Calculated properties

DFT-r2SCAN predicts that Ti2C (R-3m) has a V/N of 13 Å³/atom.
DFT-PBEsol predicts that FeRu2Sn (#225) (-1.2% biaxial strain in the (001) plane) has a V/N of 14 Å³/atom. Measurements on unstrained FeRu2Sn (Fm-3m) find a volume of 14.91 Å³/atom (diffraction).
optB88-vdW gives RuPt (P-6m2) a V/N of 15 Å³/atom.
PET-OMat-S (machine-learned potential) predicts that CaLi9Co2 (P6/mmm) has a V/N of 18 Å³/atom.
PBE+rVV10L gives hexagonal NNi3 (-2% biaxial strain in the (0001) plane) a V/N of 10 Å³/atom.
PET-OMat-S (machine-learned potential) gives Al2AsSb (P-4m2) a V/N of 27 Å³/atom.
DFT-PBEsol predicts that Ge3Pt2 (#62) (+1.6% uniaxial strain along [001]) has a V/N of 17 Å³/atom.
rev-vdW-DF2 predicts that ClINa2 (#38) has a V/N of 30 Å³/atom.